Simulation summary

NbMoN2 (space group P-3m1, no. 164) / PET-OMat-S (machine-learned potential) (remark: without LO-TO splitting) / top zone-centre optical mode: 512 cm-1
Ge3Si5 (space group Pmm2, no. 25), +3% biaxial strain in the (001) plane / Tersoff (force field) (remark: without LO-TO splitting) / top zone-centre optical mode: 498 cm-1
Co4AlGe3 (space group R3) / MACE-MPA-0 (machine-learned potential) (remark: without LO-TO splitting) / top zone-centre optical mode: 357 cm-1
IrMoO5 (space group Amm2) / PET-OMat-S (machine-learned potential) (remark: without LO-TO splitting) / top zone-centre optical mode: 826 cm-1
InGaN2 (space group P3m1, no. 156), +1.2% uniaxial strain along [0001] / PET-OMAD-S+D3(BJ) (machine-learned potential) (remark: without LO-TO splitting) / top zone-centre optical mode: 649 cm-1
GeSi5 (space group I-4m2), at 1 GPa / PET-OMAD-S (machine-learned potential) (remark: without LO-TO splitting) / top zone-centre optical mode: 499 cm-1
TaNbIr2 (space group P4/mmm, no. 123), +1.6% biaxial strain in the (001) plane, other dimensions held / DFT-PBEsol (remark: without LO-TO splitting) / top zone-centre optical mode: 215 cm-1
In2GaSb3 (space group Cm, no. 8) / MACE-MPA-0 (machine-learned potential) (remark: without LO-TO splitting) / top zone-centre optical mode: 194 cm-1
InGa2P3 (space group P3m1, no. 156), -3.6% biaxial strain in the (11-20) plane, other dimensions held / DFT-PBE (remark: without LO-TO splitting) / top zone-centre optical mode: 394 cm-1
Al2AsSb (space group R3m) / revPBE+D3(BJ) (remark: without LO-TO splitting) / top zone-centre optical mode: 375 cm-1
AcH2 (space group Fm-3m, no. 225), -1.5% uniaxial strain along [111] / DFT-r2SCAN (remark: without LO-TO splitting) / top zone-centre optical mode: 959 cm-1
HgMg2SeTe2 (space group P3m1, no. 156) / DFT-PBEsol (remark: without LO-TO splitting) / top zone-centre optical mode: 287 cm-1
ScCu2GaO4 (space group C2/m), on the lattice of ScCu2InO4 / DFT-PBEsol (remark: without LO-TO splitting) / top zone-centre optical mode: 615 cm-1
FeTaN2 (space group P-6m2, no. 187) / PET-OMat-S (machine-learned potential) (remark: without LO-TO splitting) / top zone-centre optical mode: 600 cm-1
beta-Sn3N4 / DFT-PBEsol (remark: without LO-TO splitting) / top zone-centre optical mode: 758 cm-1
Hg3NF3 (space group Pm-3m, no. 221) / DFT-PBEsol (remark: without LO-TO splitting) / top zone-centre optical mode: 314 cm-1
SiGe (space group I-4m2, no. 119), -0.8% biaxial strain in the (001) plane / Tersoff (force field) (remark: without LO-TO splitting) / top zone-centre optical mode: 514 cm-1; vs experimental value: Si0.5Ge0.5 (diamond-type random alloy, Fd-3m): highest zone-centre phonon 490 cm⁻¹ (film, 300 K, Raman scattering)
NaInF4 (space group R-3m, no. 166) / PET-MAD-S 1.6 (machine-learned potential) (remark: without LO-TO splitting) / top zone-centre optical mode: 490 cm-1
ScAl3C3 (space group P63/mmc, no. 194) / CHGNet 0.3.0 (machine-learned potential) (remark: without LO-TO splitting) / top zone-centre optical mode: 705 cm-1
PbGe9 (space group Imm2, no. 44) / GFN1-xTB (tight binding) (remark: without LO-TO splitting) / top zone-centre optical mode: 224 cm-1
Ti2CSi (space group Pmmn) / MACE-MPA-0 (machine-learned potential) (remark: without LO-TO splitting) / top zone-centre optical mode: 628 cm-1
In2AsP (space group P-4m2), +2.4% biaxial strain in the (001) plane, other dimensions held / DFT-r2SCAN (remark: without LO-TO splitting) / top zone-centre optical mode: 278 cm-1
SnTe, sheet / SevenNet-0 (machine-learned potential) (remark: doubtful; without LO-TO splitting) / top zone-centre optical mode: 132 cm-1
GaAlAsSb (space group R3m), -0.8% biaxial strain in the (0001) plane / DFT-PBE (remark: without LO-TO splitting) / top zone-centre optical mode: 317 cm-1